First-principles data

Calculations on lanthanum nickel manganese oxide (space group C2) with r²SCAN+U yield a net moment of 0.0 μB per atom. Experiment gives La2NiMnO6 (P21/c) a saturation moment per atom of 0.424 μB (polycrystal, magnetisation at 5 K and 5 T). Calculations on LaPdBi (space group F-43m) with r²SCAN yield a computed least direct gap of 0.62 eV. Calculations on Ag2Bi3Te6 (space group R-3m) (no spin) with r²SCAN+rVV10 yield a volume of 30 Å³ per atom. Calculations on PdAu (space group I41/amd) with r²SCAN yield a density of 15.57 g/cm³, an energy above competing phases of -11 meV/atom, a cohesive energy of 3.87 eV/atom and a states at Fermi level of 0.34 per eV per atom. Calculations on the (10-1) facet of Mn2O5P (space group C2/c) with r²SCAN yield a surface energy of 0.9 J/m². Calculations on In2O6Ru (space group R-3m) with r²SCAN yield a density of 6.60 g/cm³, an energy above competing phases of 271 meV/atom and a cohesive energy of 4.29 eV/atom. With r²SCAN with spin-orbit coupling in second variation, we obtain for B2Fe5P (space group I4/mcm) an orbital moment of the most magnetic atom in r2SCAN of 0.041 μB. With r²SCAN, we obtain for the (10-10) facet of AlCMn2 (space group P63/mmc) a work function of 4.4 eV. Calculations on HfNbMoAu (space group P4/nmm) with r²SCAN yield a bulk modulus of 180 GPa. Calculations on ZnAl2SiO6 (space group P2/c) with r²SCAN yield a volume of 9 Å³ per atom. Calculations on magnesium molybdate (space group F-43m) with r²SCAN yield a volume of 26 Å³ per atom. Experiment gives MgMoO4 (C2/m) a volume of 13.23 Å³/atom (293 K, diffraction). With r²SCAN, we obtain for Co2Fe2Rh (space group R-3m) a net moment of 2.1 μB per atom.